{"formula": "(112̄0) ordered In₀.₅Al₀.₅N surface", "sg": "P3m1, No. 156", "case": "slab thickness = 9.8 Å", "xc": "PBE", "E_vac − E_VBM [eV]": 5.2}
{"formula": "hexagonal WO3", "sg": "P6/mmm", "case": "(11-20) surface, 8.7 Å film", "xc": "PBEsol", "remark": "doubtful: it includes the strain energy of another functional's geometry", "specific surface energy [J m-2]": 1.3}
{"formula": "Pt4Tl2Bi3I3", "sg": "Cm", "case": "sheet, 2 layers", "xc": "HSE06", "remark": "doubtful", "E_vac − E_VBM [eV]": 4.8}
{"formula": "MgZnO2", "sg": "P4/mmm", "case": "(110) surface, 8.6 Å film", "xc": "LDA", "electron affinity χ [eV]": 3.5}
{"formula": "Hf₅N₆Ti", "sg": "P3̄m1, No. 164", "case": "carbon-on-nitrogen substitution (site 2 of 3), dopant: C, 4.17%", "xc": "RPBE", "near-Fermi-level density of states (DOS, window half-width ≈ 0.4 eV) [states/eV per atom]": 0.327}
{"formula": "BiNa₂SbSe₄", "sg": "Imma, No. 74", "xc": "MACE-MPA-0 (machine-learned potential)", "formation energy [eV per atom]": -0.7}
{"formula": "RuGe", "sg": "Pm-3m", "case": "(110) surface, 4.3 Å film", "xc": "PBEsol", "electron work function [eV]": 4.7}
{"formula": "tetrataenite (FeNi)", "case": "(1 1 0)-oriented surface, slab thickness = 8.9 Å", "xc": "PBE", "average nearest-neighbor distance [angstrom]": 2.482, "slab thickness between the outermost nuclei [angstrom]": 7.086, "shortest nearest-neighbor distance [angstrom]": 2.466}
{"formula": "(1 1 1) cubic Ag₂O surface", "case": "slab thickness = 5.4 Å", "xc": "HSE06", "calculated direct gap E_g,dir [eV]": 1.594, "lab value": "bulk Ag2O (Pn-3m): band gap 1.2 eV (approximate value)"}
{"formula": "InSbSeTe₂", "sg": "Pm, No. 6", "xc": "PBE", "calculated energy gap [eV]": 0.0}
{"formula": "FeSe", "sg": "P4/nmm, No. 129", "xc": "LDA", "remark": "doubtful", "near-Fermi-level density of states (DOS, window half-width ≈ 0.2 eV) [states/eV per atom]": 0.757, "average v_F [10⁵ m/s]": 2.548}
{"formula": "(1 0 0) MoN₂Ti₃ surface", "sg": "Imm2, No. 44", "case": "slab thickness = 6.2 Å", "xc": "LDA", "electron work function [eV]": 4.0}
{"formula": "Ga₂Nb₃", "sg": "P4/mbm, No. 127", "case": "silicon-on-gallium substitution, dopant: Si, 12.5%", "xc": "PBE", "near-Fermi-level density of states (DOS, window half-width ≈ 0.4 eV) [states/eV per atom]": 0.411}
{"formula": "NiO", "sg": "R3̄m, No. 166", "case": "copper-on-nickel substitution, 1 out of 14", "xc": "PBEsol", "calculated widest band gap in the vicinity of the Fermi level [eV]": 0.218, "calculated E_LUMO − E_HOMO [eV]": 0.000, "lab value": "undoped NiO (R-3m): band gap 3.5 eV (4 K, optical reflectivity)"}
{"formula": "ordered CdSe₀.₇₅S₀.₂₅", "sg": "P4̄3m, No. 215", "xc": "PET-OMAD-S+D3(BJ) (machine-learned potential)", "K_0 [GPa]": 58}
{"formula": "BN", "sg": "Fmm2, No. 42", "case": "ultrathin sheet, 2 ML", "xc": "HSE06@PBE", "calculated energy gap [eV]": 5.5, "lab value": "BN (hexagonal, trilayer, P63/mmc): band gap 6.2 eV (few layers, doped, 3 layers, 4.7 K, scanning tunnelling spectroscopy)"}